Benchmark for black P

Young's modulus
- calculated, DFT (LDA): 69.79 GPa
- calculated, r2SCAN+rVV10: 55 GPa
- calculated, rVV10: 46.72 GPa
- calculated, vdW-DF2: 36.37 GPa
- calculated, r2SCAN+D3(BJ): 56.75 GPa
- lab: 46 GPa (black phosphorus, suspended few-layer flakes 4-30 nm thick, in high vacuum, AFM nanoindentation)

Volume
- calculated, DFT (LDA): 17.65 Å³/atom
- calculated, optPBE-vdW: 20.7 Å³/atom
- calculated, HSE06+D3(BJ): 17.51 Å³/atom
- calculated, SCAN+rVV10: 19.62 Å³/atom
- calculated, optB88-vdW: 19.96 Å³/atom
- calculated, r2SCAN+rVV10: 19.72 Å³/atom
- calculated, r2SCAN+D3(BJ): 19.43 Å³/atom
- calculated, r2SCAN+D4: 19.69 Å³/atom
- calculated, vdW-DF2: 22.67 Å³/atom
- calculated, rVV10: 20.43 Å³/atom
- lab: 19.03 Å³/atom (293 K, diffraction)

Highest zone-center phonon (calculated without LO-TO splitting)
- calculated, optPBE-vdW: 450.6 cm⁻¹
- calculated, rVV10: 452.1 cm⁻¹
- calculated, HSE06+D3(BJ): 494.3 cm⁻¹
- calculated, DFT (LDA): 456.2 cm⁻¹
- calculated, r2SCAN+D3(BJ): 480.5 cm⁻¹
- calculated, r2SCAN+rVV10: 477 cm⁻¹
- lab: 467 cm⁻¹ (orthorhombic A17 black phosphorus, Raman)

Band gap
- calculated, LDA (VWN): 0.00 eV
- calculated, optB88-vdW: 0.00 eV
- calculated, vdW-DF2: 0.43 eV
- calculated, DFT (LDA): 0.00 eV
- calculated, DFT-HSE06: 0.40 eV
- calculated, DFT-PBEsol: 0.00 eV
- calculated, rVV10: 0.00 eV
- calculated, PBEsol+D3(BJ): 0.00 eV
- calculated, r2SCAN+D3(BJ): 0.00 eV
- calculated, r2SCAN+rVV10: 0.00 eV
- calculated, r2SCAN+D4+SOC: 0.00 eV
- calculated, HSE06+D3(BJ): 0.00 eV
- lab: 0.3 eV (orthorhombic layered black phosphorus, electrical measurements)

Lattice thermal conductivity at 300 K
- calculated, r2SCAN+rVV10: 46 W/(m K)
- lab: 0.132 W/(cm K), or 13.2 W/(m K) (thermal conductivity, black, polycrystal, 273.2 K)

Electron mass
- calculated, HSE06 + SOC: 0.22 m_e
- lab: 0.38 m_e (black phosphorus, single crystal, cyclotron mass, field perpendicular to ab plane, 10.4 meV, cyclotron resonance)
- lab: 0.291 m_e (black phosphorus, single crystal, cyclotron mass, field perpendicular to ac plane, 1.3-3.2 meV, cyclotron resonance)
- lab: 0.33 m_e (black phosphorus, single crystal, cyclotron mass, field perpendicular to ac plane, 10.4 meV, cyclotron resonance)
- lab: 0.12 m_e (black phosphorus, single crystal, cyclotron mass, field perpendicular to bc plane, 10.4 meV, cyclotron resonance)